Computed values

Compound; Symmetry; System; Functional; Remark; Result; experiment
Sc2InAlN4; P2/m; -; N12; -; static εr 58; -
Pb4CdS5; R-3m; -; DFT-LDA; doubtful; average electron effective mass 0.16 m_e; -
CaIrNiSi2; I-4m2; -; DFT (PBEsol); -; formation energy from the elements -0.8 eV/atom; -
stishovite (SiO2); P42/mnm; -; DFT (PBEsol); -; static εr 11; SiO2 (amorphous, vitreous silica): static permittivity = 3.8 (293 K)
SiGe7; P3m1; -; r2SCAN meta-GGA; -; "lowest q = 0 optical phonon frequency ν_opt (minus sign if imaginary) 54.33 cm⁻¹; direction-averaged lattice contribution to the thermal conductivity at 300 K 42.07 W/(m·K); in-plane (⊥ c) lattice thermal conductivity at 300 K 46.49 W/(m·K); lattice thermal conductivity parallel to c (300 K) 33.22 W/(m·K); κl,avg (300 K, no isotope scattering) 48.18 W/(m·K)"; -
KNaTa2O6; Fm-3m; -; DFT (PBEsol); doubtful; directionally averaged hole effective mass (harmonic mean) 1.526 m_e; -
Ba4H4At3Cl; I4mm; -; HSE06 hybrid DFT; -; theoretical bandgap 3.9 eV; -
TiO2(B); C2/m; +2.25% shear strain between [001] and [010]; DFT (PBEsol); -; static εr 32; unstrained TiO2 (rutile, P42/mnm): static permittivity = 96 (293 K, at 3 GHz)
Mg4TeS2Se; Pmm2; -; DFT (PBEsol); -; formation energy from the elements -1.2 eV/atom; -
CaScTeSe; R3m; -; DFT (PBEsol); -; "N(E) within ~0.2 eV of EF 0.502 states/eV per atom; ⟨vF⟩ 4.381 10⁵ m/s; Hill shear modulus 37.70 GPa; Young's modulus E in the Hill approximation 93.71 GPa; C11 107.6 GPa; C12 29.28 GPa"; -
KSbS2; C2/c; -; HSE06 hybrid DFT; -; theoretical bandgap 2.3 eV; band gap = 1.67 eV (polycrystal, 300 K, database entry flagged as not calculated)
ZnAl2SnO6; P-3m1; +0.8% biaxial strain in the (0001) plane; r2SCAN+D3(BJ); -; out-of-plane strain ε⊥ for the (0001) orientation -1.163 %; -
A15 V3Au; Pm-3n; on the lattice of V3Ga; r2SCAN meta-GGA; without LO-TO splitting; top zone-centre optical mode 317 cm⁻¹; -
NbGa; Cmcm; -1.5% biaxial strain in the (010) plane; HSE06 hybrid DFT; -; "⟨vF⟩ 4.914 10⁵ m/s; energy difference ΔE with respect to the unstrained lattice 7.960 meV atom⁻¹; mean in-plane stress σ∥ (positive = tensile) -5.178 GPa"; -
CoPt5Ni2; I4/mmm; -; HSEsol; -; V/N 14 Å³/atom; -
OsRuSb4; P2/m; -; r2SCAN meta-GGA; doubtful: the gap is so narrow that the bands may be inverted; directionally averaged hole effective mass (harmonic mean) 0.366 m_e; -